## Ge8SSe6Te (P1), bismuth-for-germanium substitution (BiGe) (site 4 of 8), site fraction 1/24
HSE06 results
calculated widest gap in the density of states around EF: 0.615 eV
calculated occupied-unoccupied gap: 0.000 eV

## Mg5CrSi6O18 (Ima2), large pair separation
MS-B86bl results
remark: doubtful
calculated widest gap in the density of states around EF: 1.206 eV

## Cu2In2S3Te (C2)
GW (G0W0 from HSE06) results
calculated widest gap in the density of states around EF: 0.775 eV
calculated occupied-unoccupied gap: 0.775 eV

## zirconium nitride Zr3N4 (R-3m)
DD-r2SCANH results
calculated widest gap in the density of states around EF: 1.970 eV
calculated occupied-unoccupied gap: 1.970 eV
observed: Zr3N4 (cubic Th3P4 type, I-43d): band gap 1.6 eV (direct; spectroscopy combined with theory, soft X-ray spectroscopy)

## Pb5Sn2Se2Te5 (Cm)
revTPSS results
remark: doubtful: the cell may not be fully relaxed
calculated widest gap in the density of states around EF: 0.441 eV
calculated occupied-unoccupied gap: 0.441 eV

## lithium palladium bromide Li2PdBr6 (P-31m), neutral interstitial lithium (Li_i), 27-atom host supercell
M05-2X results
remark: doubtful
calculated widest gap in the density of states around EF: 2.697 eV
calculated occupied-unoccupied gap: 2.697 eV

## In2Al4P5As (P3m1), neutral aluminum monovacancy (VAl) (site 3 of 4), 48-atom host supercell
LDA results
remark: doubtful: the moment doesn't fit the electron count, so bands are partly filled on this k-mesh
calculated widest gap in the density of states around EF: 0.892 eV
calculated occupied-unoccupied gap: 0.000 eV

## ZnWO4 (P2/c), V substituting for Zn, 1 in 4
DD-r2SCANH results
calculated widest gap in the density of states around EF: 2.898 eV
calculated occupied-unoccupied gap: 1.713 eV
total spin magnetic moment of the cell: 3 Bohr magnetons
maximum local spin moment: 2.511 Bohr magnetons

## scheelite-type GdVO4, sulfur-for-oxygen substitution (S_O), site fraction 1/16
HSE12 results
calculated widest gap in the density of states around EF: 3.199 eV
calculated occupied-unoccupied gap: 3.199 eV
total spin magnetic moment of the cell: 28 Bohr magnetons
maximum local spin moment: 6.956 Bohr magnetons

## baddeleyite-type TaNO, copper-for-tantalum substitution (CuTa), site fraction 1/8
GW (G0W0 from r2SCAN) results
calculated widest gap in the density of states around EF: 0.902 eV
calculated occupied-unoccupied gap: 0.749 eV
observed: undoped TaNO (P21/c): band gap 2.25 eV (powder, optical)

## indium gallium aluminum arsenide In2Ga3AlAs6 (P2), neutral arsenic monovacancy (VAs) (next to 2 Ga and 2 In), 24-atom host supercell
HSEsol results
calculated widest gap in the density of states around EF: 0.820 eV
calculated occupied-unoccupied gap: 0.000 eV

## chalcopyrite CuAlSe2 (I-42d)
mBJ results
calculated widest gap in the density of states around EF: 1.843 eV
calculated occupied-unoccupied gap: 1.843 eV
observed: band gap 2.67 eV (chalcopyrite)

## Ba2Se3S (P1), neutral selenium monovacancy (VSe) (site 3 of 3), 36-atom host supercell
PBEsol results
calculated widest gap in the density of states around EF: 0.664 eV
calculated occupied-unoccupied gap: 0.664 eV

## indium gallium nitride In4Ga3N7 (R3m), neutral indium-on-gallium antisite defect (InGa) (site 1 of 3), 42-atom host supercell
HISS results
calculated widest gap in the density of states around EF: 1.674 eV
calculated occupied-unoccupied gap: 1.674 eV

## HgZnSTe (P-4m2), aluminum-for-mercury substitution (AlHg), 25% Al doping
HSE06 results
calculated widest gap in the density of states around EF: 0.710 eV
calculated occupied-unoccupied gap: 0.000 eV

## anticotunnite Li2O, gold-for-lithium substitution (AuLi) (4-fold site), site fraction 1/32
HSE06 results
calculated widest gap in the density of states around EF: 5.874 eV
calculated occupied-unoccupied gap: 5.874 eV
observed: undoped Li2O (Fm-3m): band gap 8.0 eV (single crystal)

## tetragonal LaVO4, lithium-for-vanadium substitution (Li_V), site fraction 1/6
PBEsol+U results
calculated widest gap in the density of states around EF: 2.771 eV
calculated occupied-unoccupied gap: 0.000 eV
observed: LaVO4 (P21/c): optical gap 3.4 eV (roughly, from a Tauc plot that assumes an indirect gap, at room temperature, by diffuse reflectance, on a polycrystal)

## BaTeSe2 (C2/c), neutral selenium monovacancy (VSe), 32-atom host supercell
HISS results
calculated widest gap in the density of states around EF: 1.404 eV
calculated occupied-unoccupied gap: 1.404 eV

## aluminum vanadium oxide AlVO4 (F-43m), ruthenium-for-vanadium substitution (Ru_V), site fraction 1/4
r²SCAN results
calculated widest gap in the density of states around EF: 1.674 eV
calculated occupied-unoccupied gap: 0.589 eV

## Zn2Si3O8 (C2/m)
GW (G0W0 from r2SCAN) results
calculated widest gap in the density of states around EF: 6.078 eV
calculated occupied-unoccupied gap: 6.078 eV

## lutetium scandium aluminum oxide Lu2ScAlO6 (C2/m), titanium-for-scandium substitution (TiSc), site fraction 1/4
DSH results
remark: doubtful
calculated widest gap in the density of states around EF: 4.496 eV

## CsInF3 (R-3), neutral F vacancy, 30-atom cell
B3LYP results
calculated widest gap in the density of states around EF: 1.879 eV
calculated occupied-unoccupied gap: 1.224 eV
total spin magnetic moment of the cell: 1 Bohr magnetons
maximum local spin moment: 0.158 Bohr magnetons

## In4Al3AsSb6 (P1), neutral arsenic-on-indium antisite defect (AsIn) (site 3 of 4), 28-atom host supercell
r²SCAN results
calculated widest gap in the density of states around EF: 0.437 eV
calculated occupied-unoccupied gap: 0.437 eV

## Cu2CdSiS2Te2 (C2), selenium-for-tellurium substitution (SeTe), site fraction 1/8
r2SCANh results
calculated widest gap in the density of states around EF: 1.558 eV
calculated occupied-unoccupied gap: 1.558 eV

## AgGaSeTe (I2_12_12_1), copper-for-silver substitution (CuAg), 12.5% Cu doping
DD-PBE0 results
calculated widest gap in the density of states around EF: 0.987 eV
calculated occupied-unoccupied gap: 0.987 eV

## magnesium mercury zinc telluride Mg2HgZn3Te6 (P3m1), neutral tellurium monovacancy (VTe) (site 3 of 6), 36-atom host supercell
r²SCAN results
calculated widest gap in the density of states around EF: 1.699 eV
calculated occupied-unoccupied gap: 1.699 eV

## K2PbZrSe4 (P2/m), Ag substituting for K (site 1 of 2), 1 in 8
HSEsol results
calculated widest gap in the density of states around EF: 1.019 eV
calculated occupied-unoccupied gap: 1.019 eV

## vacancy-ordered double perovskite Cs2PtI6, barium-for-cesium substitution (BaCs), 25% Ba doping
PBEsol results
calculated widest gap in the density of states around EF: 0.707 eV
calculated occupied-unoccupied gap: 0.000 eV
observed: undoped Cs2PtI6 (Fm-3m): band gap 1.3 eV (powder, experimental gap)

## Pb4S2SeTe (R-3m), gallium-for-lead substitution (GaPb) (next to 3 S and 3 Se), site fraction 1/16
HSE06 results
calculated widest gap in the density of states around EF: 0.714 eV
calculated occupied-unoccupied gap: 0.000 eV

## magnesium zinc oxide MgZnO2 (I-42d), lithium-for-zinc substitution (LiZn), 25% Li doping, +0.75% biaxial strain in the (001) plane
LDA results
remark: doubtful: the moment doesn't fit the electron count, so bands are partly filled on this k-mesh
calculated widest gap in the density of states around EF: 2.462 eV
calculated occupied-unoccupied gap: 0.000 eV
observed: Mg0.5Zn0.5O (alloy): band gap 4.5 eV (film, metastable solid solution)

## Cu2ZnGeS2Se2 (Fmm2)
r²SCAN results
calculated widest gap in the density of states around EF: 0.402 eV
calculated occupied-unoccupied gap: 0.402 eV
observed: Cu2ZnGeS2Se2 (alloy, I-4): band gap 1.69 eV (film, external quantum efficiency edge)

## Cd6S5Se (P31m), neutral sulfur monovacancy (VS) (site 2 of 2), 36-atom host supercell
mBJ results
calculated widest gap in the density of states around EF: 2.440 eV
calculated occupied-unoccupied gap: 2.440 eV